| formula | space group | functional | V/N [A^3/atom] | lab value |
|---|---|---|---|---|
| Li4FeAs2 | Pma2 | DFT (r2SCAN) | 15.5 | - |
| Ge3 Rh2 Te3 | #148 | DFT (r2SCAN) | 22.8 | - |
| Mn2 Na1 Sb1 Se1 | #107 | r2SCAN+rVV10 | 24.7 | - |
| Th3In | Pm-3m | DFT (r2SCAN) | 30.4 | - |
| Ga2 Se6 Zn3 | #146 | DFT (r2SCAN) | 23.9 | - |
| O2 Zr1 | #60 | vdW-DF3-opt2 | 12.4 | O2 Zr1 (P21/c): volume 11.74 Å³/atom (diffraction) |
| Ga1 Mg2 Pt1 | #225 | DFT (r2SCAN) | 16.6 | - |
| Mg3 P2 | #167 | r2SCAN+rVV10 | 20.6 | Mg3 P2 (Pn-3m): volume 20.75 Å³/atom (diffraction) |
| Zn14As2S17 | Cm | r2SCAN+rVV10 | 20.3 | - |
| B3 F12 K2 Na1 | #4 | r2SCAN+rVV10 | 14.5 | - |
| Ni1 S1 | #129 | r2SCAN+rVV10 | 16.1 | Ni1 S1 (R3m): volume 14.02 Å³/atom (diffraction) |
| Cd1 In2 Se4 | #166 | HSE06+D3 | 26.8 | - |